Al17Ga28In3N48:C by HSE (32% exact exchange) -> ΔE vs. unstrained binaries 39 meV per cation
RaBaPd2P2(10-1) surface (P2_1) by r2SCAN -> surface energy per unit area 0.67 J/m²
YbZn26OS26 (P1) by r2SCAN -> total magnetic moment per atom 0.00 μB/atom
NaH (P63/mmc) by r2SCAN -> atomic volume 13.9 A^3/atom [experimental value: NaH (Fm-3m): volume 14.53 Å³/atom (diffraction)]
Sr2Sn (P4_2/mnm) by r2SCAN -> total magnetic moment per atom 0.00 μB/atom
AgAlS2 (silver aluminium sulfide) (P3m1), (20-21)-oriented surface by r2SCAN+rVV10 -> surface energy per unit area 0.58 J/m²
RbAu (rubidium auride) (Fm-3m) by r2SCAN -> total magnetic moment per atom 0.00 μB/atom
HfZr2(11-2) surface (C2/m) by r2SCAN -> surface energy per unit area 1.92 J/m²